DFT results

DFT-PBEsol predicts that WP2 (C2/m, no. 12) (ε_biax = +1% in the (100) plane) has a mean atomic volume of 14.6 A^3/atom. In experiments on unstrained WP2 (C2/m), the volume is 14.60 Å³/atom (diffraction).
SevenNet-0 (machine-learned potential) gives Zr6TiTe2 (P-62m, no. 189) a mean atomic volume of 22.4 A^3/atom.
DFT-r2SCAN gives RhCo2 (P-3m1) a mean atomic volume of 12.1 A^3/atom.
DFT-PBEsol gives Hf3Ni2Si3 (Cmcm, no. 63) (ε_biax = -3% in the (001) plane) a mean atomic volume of 14.3 A^3/atom. Measurements on unstrained Hf3Ni2Si3 (Cmcm) find a volume of 15.35 Å³/atom (diffraction).